| Formula | Symmetry | Case | lab value | Method | Remark | Result |
|---|---|---|---|---|---|---|
| 4H-SiC | P63mc | -3% uniaxial strain along [0001] | unstrained SiC (4-layer polytype, P63mc): electronic permittivity 6.78 (along c, fit to measured refractive indices) | DFT (PBEsol) | - | lowest optical phonon frequency at Γ (imaginary shown as negative) 188.3 cm^-1; relative permittivity ε$_{r}$ (electronic contribution, averaged over directions) 7.105 |
| HgZn5Se6 | Pm | - | - | PBEsol+D3(BJ) | doubtful: it includes the strain energy of another functional's geometry | enthalpy of formation -0.51 eV per atom |
| HTT La$_{2}$NiO$_{4}$ | - | - | volume 13.52 Å³/atom (diffraction) | SevenNet-l3i5 (machine-learned potential) | - | volume per atom 13.7 Å³ per atom |
| Cd6SeSTe4 | P3 | - | - | DFT-LDA | - | electron effective mass 0.05 m0 |
| In$_{3}$PAsSb | Imm2 | - | - | PET-OMat-S (machine-learned potential) | - | compression modulus 46 GPa |
| SrPbHfTiO$_{6}$ | I$\bar{4}$ | biaxially strained by -2% in the (100) plane | - | MACE-MPA-0 (machine-learned potential) | - | volume per atom 12.9 Å³ per atom |
| Cd$_{2}$SSe | P4/mmm | uniaxial [001] strain of -0.8% | - | PBEsol+D3 | - | lowest optical phonon frequency at Γ (imaginary shown as negative) 35.59 cm^-1 |
| Ag$_{3}$Cu$_{3}$Sn$_{2}$ | Pm | uniaxial [001] strain of -1% | - | DFT (PBE) | - | volume per atom 17.3 Å³ per atom |
| NbSnReWS$_{8}$ | Pmm2 | - | - | DFT-LDA | - | volume per atom 18.4 Å³ per atom |
| MgAgCdSn | F$\bar{4}$3m | - | - | PET-OMAD-S (machine-learned potential) | - | volume per atom 20.9 Å³ per atom |
| InGaAsSb | Pmm2 | +1.5% biaxial strain in the (010) plane | - | SCAN | - | volume per atom 29.1 Å³ per atom |
| Pd8Ge3Si | Pmm2 | - | - | LAK | - | average DOS within approximately ±0.4 eV of the Fermi level 0.411 states/eV per atom |
| Ta$_{3}$VO$_{10}$ | Amm2 | applied [001]–[100] shear of +1.5% | - | DFT (PBEsol) | - | E$_{strain}$ -0.339 meV per atom; shear component of the stress tensor -0.185 GPa |
| Pd$_{2}$Au$_{2}$In$_{3}$Sn | Amm2 | - | - | DFT (PBEsol) | doubtful: it includes the strain energy of another functional's geometry | enthalpy of formation -0.35 eV per atom |
| NaLiTe$_{2}$ | P6$_{3}$/mmc | - | - | DFT (PBEsol) | - | volume per atom 27.4 Å³ per atom |
| Li$_{2}$PdH$_{4}$ | I4/mmm | biaxially strained by -3% in the (001) plane | - | DFT (r2SCAN) | - | volume per atom 8.9 Å³ per atom |